{"compound": "W₄Si₃Ge₅", "space_group": "Imm2", "system": "under an applied pressure of 15 GPa", "method": "optB88-vdW", "calculated bandgap energy [eV]": 0.00}
{"compound": "TiZn₃", "space_group": "P6₃/mmc", "experiment": "TiZn3 (Pm-3m): volume 15.20 Å³/atom (diffraction)", "method": "MACE-MPA-0 (machine-learned potential)", "V/N [Å3/atom]": 14.9}
{"compound": "InAlPSb", "space_group": "R3m", "method": "PET-MAD-S 1.6 (machine-learned potential)", "V/N [Å3/atom]": 27.2}
{"compound": "ScYN2", "space_group": "Pmmn", "method": "TASK", "calculated bandgap energy [eV]": 0.93}
{"compound": "Sr2Mg2HfScPd4", "space_group": "C222", "method": "optPBE-vdW", "average DOS within approximately ±0.2 eV of the Fermi level [states/eV per atom]": 0.596}
{"compound": "W₂AlInO₈", "space_group": "Cm", "method": "r2SCAN meta-GGA", "E_form [eV/atom]": -2.36}
{"compound": "MgRh₂In", "space_group": "Fm3̄m", "system": "with the lattice vectors of MgNi₂In", "method": "r2SCAN meta-GGA", "calculated bandgap energy [eV]": 0.00}
{"compound": "KAgSbCl6", "space_group": "C2", "method": "GGA-PBEsol", "bulk modulus B [GPa]": 14}
{"compound": "HfZr₃", "space_group": "Pmm2", "method": "GGA-PBEsol", "remark": "without LO-TO splitting", "highest Γ-point phonon frequency [cm^-1]": 185}
{"compound": "Ti₃HfC₂N₂", "space_group": "Cmmm", "method": "HSE06 hybrid DFT", "average DOS within approximately ±0.2 eV of the Fermi level [states/eV per atom]": 0.270}
{"compound": "TiCu₂Ga", "space_group": "F4̄3m", "method": "DFT-LDA", "average DOS within approximately ±0.2 eV of the Fermi level [states/eV per atom]": 0.520, "average electron speed at the Fermi level [10⁵ m/s]": 3.748}
{"compound": "BaSrBi₂O₂S₃", "space_group": "Cm", "method": "HSE06 hybrid DFT", "calculated lowest direct band-gap energy E_dir [eV]": 2.255}
{"compound": "Mg₂CdZnTeSe₃", "space_group": "Pmm2", "method": "vdW-DF3-opt1", "enthalpy of mixing ΔH_mix from the Pmm2 end members Mg₂CdZnTe₄ and Mg₂CdZnSe₄ [meV per atom]": 6.579}
{"compound": "Co₄Pt", "space_group": "Immm", "method": "GAM", "V/N [Å3/atom]": 12.2}
{"compound": "Sn2Cd3SSe4", "space_group": "Imm2", "system": "on the lattice of Zn2Cd3SSe4", "method": "r2SCAN meta-GGA", "calculated lowest direct band-gap energy E_dir [eV]": 1.103}
{"compound": "spinel nickel germanate", "system": "biaxial ε∥ = +1%, (001) plane", "method": "r2SCAN meta-GGA", "V/N [Å3/atom]": 10.0}
{"compound": "TiNbCu", "space_group": "P4/nmm", "method": "PET-OMat-S (machine-learned potential)", "remark": "without LO-TO splitting", "highest Γ-point phonon frequency [cm^-1]": 255}
{"compound": "PdCu₃", "space_group": "I4/mmm", "method": "DFT-LDA", "average DOS within approximately ±0.2 eV of the Fermi level [states/eV per atom]": 0.322, "average electron speed at the Fermi level [10⁵ m/s]": 8.017}
{"compound": "CuAl3As2Se2", "space_group": "P-4m2", "method": "r2SCAN meta-GGA", "E_form [eV/atom]": -0.68}
{"compound": "Ba₂AuN", "space_group": "R3̄m", "method": "GGA-PBEsol", "C33 [GPa]": 81.59, "C44 [GPa]": 25.93, "isotropic Poisson ratio (VRH)": 0.309, "polycrystalline longitudinal sound velocity [km/s]": 3.015, "aggregate shear-wave velocity VS [km/s]": 1.585, "Debye temperature from elastic wave velocities [K]": 175.6}
{"compound": "ZnCd₄SSe₄", "space_group": "Imm2", "method": "DFT-LDA", "calculated bandgap energy [eV]": 0.70}
{"compound": "PtPd", "space_group": "Pmmn", "method": "HISS", "calculated bandgap energy [eV]": 0.00}
{"compound": "lithium niobite (LiNbO₂)", "system": "ε_[112̄0] = -2%, uniaxial", "method": "DFT-LDA", "calculated bandgap energy [eV]": 1.50}
{"compound": "reidite (ZrSiO4)", "space_group": "I41/a", "system": "+1.6% biaxial strain in the (001) plane", "experiment": "ZrSiO4 (scheelite-type, I41/a): a = 4.73, c = 10.48 Å (high-pressure phase); unstrained ZrSiO4 (reidite, scheelite type, I41/a): density 5.16 g/cm³", "method": "HSE06 hybrid DFT", "lattice parameter along the a axis [Å]": 4.804, "c [Å]": 10.34, "density ρ [g/cc]": 5.102, "avg. NN distance rNN [Å]": 1.744, "shortest bond length from Si to its first coordination sphere [Å]": 1.657, "longest Si bond length in the first coordination shell [Å]": 1.657}